Simulation summary

Crystal  Space group  System  Theory  Remark  Work function [eV]  observed
WSTe  F-43m  (001) surface, 10.2 Å film  r2SCAN+SOC  -  4.72  -
Mg2Ir3Zn6  C2/m  (001) surface, 9.5 Å film  GGA-PBEsol  -  4.03  -
(100) tetragonal ScZrBi surface  P4/nmm, No. 129  thickness t = 10.6 Å  GGA-PBEsol  -  3.75  -
Ta<sub>2</sub>WCo<sub>9</sub>  -  (0001) slab, film thickness ~12 Å, {111}-oriented with respect to the parent cubic axes  HSE  -  5.07  -
(110) orthorhombic SrY<sub>3</sub>In<sub>2</sub> surface  Pmc2<sub>1</sub>, No. 26  thickness t = 14.0 Å  HSE  -  3.39  -
(100) tetragonal MgLaPd<sub>2</sub>Zn surface  I-4m2, No. 119  thickness t = 6.0 Å  SOGGA  -  3.68  -
Sc5SnBi4  I4/m  (001) surface, 8.9 Å film  GGA-PBEsol  -  4.46  -
SiSn  Fmmm  (001) surface, 16.4 Å film, hydrogen-capped  r2SCAN+SOC  -  4.05  -
Pd5Cu4  I4/mmm  (101) surface, 6.7 Å film  r2SCAN+SOC  -  4.89  -
(100) tetragonal RuRh<sub>2</sub>Pt surface  I-4m2, No. 119  thickness t = 9.5 Å  HSE03  -  5.26  -
(11-20) hexagonal La<sub>2</sub>CuZnSi<sub>2</sub> surface  P-6m2, No. 187  thickness t = 6.2 Å  AM05  -  3.14  -
ScPt2Zn  P4/mmm  (110) surface, 4.7 Å film  vdW-DF  doubtful  4.01  -
RuCuAl2  Fm-3m  (110) surface, 4.2 Å film  r²SCAN  -  4.51  -
(110) tetragonal CaZrIr<sub>2</sub> surface  P4/mmm, No. 123  thickness t = 6.8 Å  r²SCAN  -  3.79  -
tetragonal Pd<sub>5</sub>SnSe<sub>2</sub>  I4/mmm, No. 139  ultrathin sheet, 2L  r2SCAN+D3(BJ)  -  5.01  -
Mg5Bi  P-62m  (10-10) surface, 19.2 Å film  r²SCAN  -  3.51  -
Zr4NiCu  P4/mcc  (101) surface, 4.0 Å film  HSE  -  3.52  -
MnCu2Al Heusler alloy  Fm-3m  (110) surface, 4.1 Å film  GGA-PBEsol  -  4.60  -
(001) monoclinic Pd<sub>2</sub>Au<sub>2</sub>AgCu<sub>2</sub> surface  C2/m, No. 12  thickness t = 5.9 Å  HSEsol  doubtful  4.53  -
Co2Pt2Cu  Imm2  (110) surface, 6.4 Å film  GGA-PBEsol  -  5.35  -
(11-20) hexagonal YZrB<sub>4</sub> surface  P6/mmm, No. 191  thickness t = 9.6 Å  HSEsol  -  3.42  -
(010) orthorhombic FePd<sub>3</sub>Cu surface  Cmcm, No. 63  thickness t = 8.9 Å  r2SCAN+rVV10  -  4.86  -
(100) orthorhombic AuAg<sub>4</sub>In surface  Cmmm, No. 65  thickness t = 6.1 Å  r2SCAN+SOC  -  4.35  -
(010) monoclinic Sn<sub>5</sub>GeSe<sub>6</sub> surface  C2/m, No. 12  thickness t = 6.2 Å  WC  -  4.19  -
(001) monoclinic SrCa<sub>4</sub>Au<sub>2</sub> surface  P2<sub>1</sub>/m, No. 11  thickness t = 8.1 Å  HSE  -  2.55  -
(110) tetragonal TiVMoCo surface  P4mm, No. 99  thickness t = 10.6 Å  OFR2  -  4.36  -
(10-10) hexagonal Zr<sub>3</sub>Ir<sub>2</sub>RhAl<sub>3</sub> surface  P-62m, No. 189  thickness t = 18.3 Å  HSE  -  3.99  -
(001) tetragonal YbFe<sub>4</sub>Ge<sub>2</sub> surface  P4<sub>2</sub>/mnm, No. 136  thickness t = 9.4 Å  r²SCAN  doubtful  4.22  -
(010) monoclinic Y<sub>6</sub>BSe<sub>3</sub>S<sub>2</sub> surface  C2/m, No. 12  thickness t = 11.7 Å  rev-vdW-DF2  -  2.89  -
ThSi2-type YSi2  I41/amd  (110) surface, 13.8 Å film  GGA-PBEsol  -  3.93  YSi2 (phase not stated): work function 3 eV
BaCoF6  R-3m  (11-20) surface, 7.3 Å film  GGA-PBEsol  doubtful  7.45  -
(11-20) C40 vanadium disilicide surface  -  thickness t = 7.5 Å  HISS  -  4.50  VSi2 (P6422): work function 4.63 eV (photoemission in ultrahigh vacuum)